DFT results

GaAl₂P₂As(010) surface in Imm2, no. 44, film thickness 3.9 Å | PBE | ionization potential (IP): 5.6 eV
antimony telluride (Sb₂Te₃), two-dimensional crystal | PBE | lattice parameter a: 4.314 angstrom | thickness t measured between outermost atomic centres: 7.406 angstrom
Mn₂P₂As₃Cl₃ in P31m, no. 157 | vdW-DF-cx (remark: doubtful: it includes the strain energy of another functional's geometry) | heat of formation: -0.3 eV atom⁻¹
AuGa, (001) film, about 13 Å thick | PBE | lattice parameter a: 3.715 angstrom | lattice constant b: 6.180 angstrom | mean distance to the closest neighbouring atom: 2.651 angstrom | thickness t measured between outermost atomic centres: 11.70 angstrom
orthorhombic iron ditelluride(010) surface, film thickness 15.6 Å | PBE (remark: doubtful) | density of electronic states g(E) within roughly 0.2 eV on either side of the Fermi level: 0.666 states/eV per atom
ordered InP₀.₂₅As₀.₇₅ in R3m, no. 160, Se_As (site 1 of 3), substitution level 1/12 | r²SCAN | lattice parameter a: 4.310 angstrom | c: 41.97 angstrom | ⟨dNN⟩ (dopant site, 4-fold coordination): 2.750 angstrom | relative variation of the volume per atom: 1.284 %
ZrTiO4 in Pmn21, (100) surface, 7.8 Å film | MACE-MPA-0 (machine-learned potential) | surface energy: 0.5 J/m²
ordered Ga₀.₂₅Al₀.₇₅N(112̄0) surface in P3m1, no. 156, film thickness 6.3 Å | PBE | theoretical bandgap: 2.4 eV [expt.: Ga0.25Al0.75N (alloy, P63mc): band gap = 5.2 eV (film, doped, 295 K, photoluminescence)]
ordered InP₀.₅Sb₀.₅(112̄0) surface in R3m, no. 160, film thickness 4.4 Å | PBEsol | ionization potential (IP): 5.1 eV
ZnCdBe₂TeSe₃ in Cm, no. 8 | revPBE+D3 | heat of formation: -0.5 eV atom⁻¹
WTaSe₄, vanadium-on-Ta substitution in a sheet, substitution level 1/6 | r²SCAN | density of electronic states g(E) within roughly 0.4 eV on either side of the Fermi level: 0.340 states/eV per atom | net spin magnetization integrated over the cell: 0.028 Bohr magnetons | maximum atom-resolved spin moment: 1.109 Bohr magnetons
alpha′-FeCo, Bᵢ×, supercell of 32 atoms | r²SCAN | density of electronic states g(E) within roughly 0.4 eV on either side of the Fermi level: 0.407 states/eV per atom | spin polarization near the Fermi level: -32.69 % | net spin magnetization integrated over the cell: 73.56 Bohr magnetons | maximum atom-resolved spin moment: 3.016 Bohr magnetons
Zn₃Hg₃S₅Se in P3m1, no. 156 | HSE06+D3(BJ) | theoretical largest spacing between adjacent energy levels near the Fermi level: 0.560 eV | theoretical energy of the lowest unoccupied state relative to the highest occupied state: 0.560 eV
CuCoFe₂(110) surface in Pmmm, no. 47, film thickness 6.2 Å | PBEsol (remark: doubtful: it includes the strain energy of another functional's geometry) | surface energy: 2.6 J/m²
GeSc₂SeTe₂S in Imm2, no. 44 | PBEsol | heat of formation: -1.0 eV atom⁻¹
Sn₂Pb₂S₃Se₃ in C2/m, no. 12 | rVV10 (remark: doubtful: it includes the strain energy of another functional's geometry) | heat of formation: -0.4 eV atom⁻¹
ZrPI in P3m1, no. 156 | PBE+D3(BJ) | compression modulus: 33 GPa
Si₅GeC₆ in P31m, no. 157 | PBEsol | crystal density: 3.550 g/cm^3 | mean distance to the closest neighbouring atom: 1.762 angstrom | lattice parameter a: 5.349 angstrom | c: 5.382 angstrom | average bond length from Ge to its 3 closest atoms: 1.989 angstrom | average bond length from Si to its 3 closest atoms: 1.898 angstrom
Ge3N4, (0001) film, about 8 Å thick | HSE06@PBE | theoretical Eg (direct): 1.864 eV
Hf₂CuLiSe₅ in Cmcm, no. 63, two-dimensional crystal, 2-layer | HSE06 | theoretical Eg (direct): 1.087 eV
CaAl2CGe in P3m1, neutral Ge vacancy, 30-atom cell | PBE | average nearest-neighbor outward relaxation at the defect site: -0.112 angstrom | maximum host-atom displacement: 0.373 angstrom
SnGe2SeTe2 in P3m1, (11-20) surface, 6.2 Å film | LDA | mean distance to the closest neighbouring atom: 2.631 angstrom | distance between the top and bottom atomic planes of the slab: 4.127 angstrom | minimum distance between any two atoms: 2.543 angstrom
ordered W₀.₅Mo₀.₅Te₂ in Pmn2₁, no. 31, two-dimensional crystal, 1L | r²SCAN (remark: doubtful: it includes the strain energy of another functional's geometry) | heat of formation: -0.2 eV atom⁻¹
cotunnite-type calcium hydride(010) surface in Pnma, no. 62, film thickness 5.4 Å | r²SCAN | ionization potential (IP): 4.7 eV
1T-tin disulfide, two-dimensional crystal, 1L | HSE06@PBE | theoretical bandgap: 2.4 eV [expt.: SnS2 (P-3m1): band gap = 2.27 eV (monolayer)]
FePt, (110) film, about 8 Å thick, with Co for the outermost Fe | PBEsol | density of electronic states g(E) within roughly 0.2 eV on either side of the Fermi level: 1.118 states/eV per atom | spin polarization near the Fermi level: -49.83 % | maximum atom-resolved spin moment: 2.929 Bohr magnetons
AlGa₂N₃ in I4̄m2, no. 119, Mg_Al, substitution level 1/5 | PBEsol (remark: doubtful) | net spin magnetization integrated over the cell: 0.105 Bohr magnetons | maximum atom-resolved spin moment: 0.010 Bohr magnetons
Zn5S3Se2 in R3m, (11-20) surface, 5.8 Å film | LDA (remark: doubtful: it includes the strain energy of another functional's geometry) | surface energy: 0.7 J/m²
GeSi₂N₄(010) surface in P2₁/m, no. 11, film thickness 4.4 Å | r²SCAN | theoretical bandgap: 0.9 eV
FeB-type HfSi in Pnma, neutral Si vacancy, 32-atom cell | PBEsol | average nearest-neighbor outward relaxation at the defect site: -0.029 angstrom | maximum host-atom displacement: 0.111 angstrom
Mo₂W₅Ta in Pm, no. 6, v_W× (next to 1 Mo, 1 Ta and 6 W), vs. pure elements, 32 atoms/cell | MACE-MPA-0 (machine-learned potential) | formation enthalpy: 3.7 eV
Pb₄S₂SeTe in R3m, no. 160, Te_S× (site 2 of 2), vs. pure elements, 32 atoms/cell | PBE | formation enthalpy: 0.5 eV